First-principles data

According to DFT-PBEsol, MgZnO$_2$ in P3m1, no. 156 ((0001) biaxial strain, ε = -0.75%) has a volume per atom of 11.8 Å³ per atom. According to SCAN, Zr$_2$TiMoSe$_8$ in P2/m, no. 10 (remark: doubtful: it includes the strain energy of another functional's geometry) has a formation energy from the elements of -1.10 eV atom⁻¹. According to rSCAN, MgHgZn$_3$S$_5$ in R3m, no. 160 has a reciprocal of the direction-averaged inverse hole effective mass of 0.557 m0. According to PET-OMat-S (machine-learned potential), Mn$_6$SnBi in P$\bar{6}$m2, no. 187 ((11$\bar{2}$0) biaxial strain, ε = -1%) has a volume per atom of 13.7 Å³ per atom. According to DFT-PBEsol, Ba$_2$ZrTiO$_6$ in P4/mmm, no. 123 (-1% axial strain in the [001] direction) has a strain energy of 1.313 meV atom⁻¹ and an applied uniaxial stress (σ > 0 for tension) of -2.919 GPa. In experiments on unstrained AlSb (F-43m), the volume is 28.86 Å³/atom (diffraction). According to DFT-PBEsol, wurtzite aluminum antimonide ((10$\bar{1}$0) biaxial strain, ε = -2.25%) has a volume per atom of 28.5 Å³ per atom. At the PBE+D3(BJ) level, tantalum diselenide in P6$_3$/mmc, no. 194 (remark: without LO-TO splitting) shows a highest phonon wavenumber at q = 0 (without LO–TO splitting) of 271 cm-1. Experiment gives unstrained KTaO3 (Pm-3m) a smallest direct gap of 4.35 eV (single crystal, spectroscopic ellipsometry). At the DFT-r2SCAN level, cubic KTO ((111) biaxial strain, ε = +1.6%) shows a calculated direct band gap of 3.052 eV.